DFT results

CuMg2AlTe4 (space group I-4) by HSEsol -> calculated direct gap E_g^dir 2.55 eV, density 4.52 g/cm3, energy above the convex hull of competing phases 16 meV/atom
SbTeF7 (space group P1, No. 1) by HSE06 -> calculated direct gap E_g^dir 5.55 eV, calculated band gap in the presence of spin-orbit coupling 5.14 eV
HoPaO4 (space group P42/mmc, No. 131) by HSE06 (remark: 4f levels left out) -> calculated direct gap E_g^dir 4.68 eV
beta-BaZn2As2 (space group I4/mmm) by HSE06 -> calculated direct gap E_g^dir 0.76 eV, calculated band gap in the presence of spin-orbit coupling 0.22 eV [lab value: band gap = 0.23 eV (tetragonal ThCr2Si2-type (beta), ceramic, four-probe dc conductivity)]